First-principles data

## AsP in Cmc2_1
HSE06@PBE results
remark: doubtful: the gap is so narrow that the bands may be crossed or inverted
calculated bandgap energy: 0.12 eV
experiment: AsP (alloy, Cmce): band gap = 0.23 eV (FTIR absorption)

## Lu4Ag2LiCuS8 in Cm, -1.5% biaxial strain in the (001) plane
GGA-PBEsol results
remark: doubtful
effective mass of electrons: 0.75 m_0

## InGaN2 in P3m1, +1% biaxial strain in the (10-10) plane
HSE06@PBE results
calculated minimum vertical band gap: 1.209 eV
experiment: In0.5Ga0.5N (alloy, wurtzite, P63mc): band gap = 1.75 eV (film, 295 K, optical absorption)

## FeBiI in Pmn2_1, -1.5% uniaxial strain along [001]
GGA-PBEsol results
net magnetization: 0.54 Bohr magnetons per atom

## antiperovskite CdCNi3 in Pm-3m
GGA-PBE results
volume per atom: 11.6 Å^3/atom

## PbTiN2 in R-3m, at 15 GPa
GGA-PBEsol results
calculated bandgap energy: 0.00 eV

## Mn3Sn in P6_3/mmc, spins ferromagnetic
GGA-PBE results
net magnetization: 1.31 Bohr magnetons per atom

## NaTlO in Pnma, at 8 GPa
PET-OMAD-S (machine-learned potential) results
volume per atom: 15.2 Å^3/atom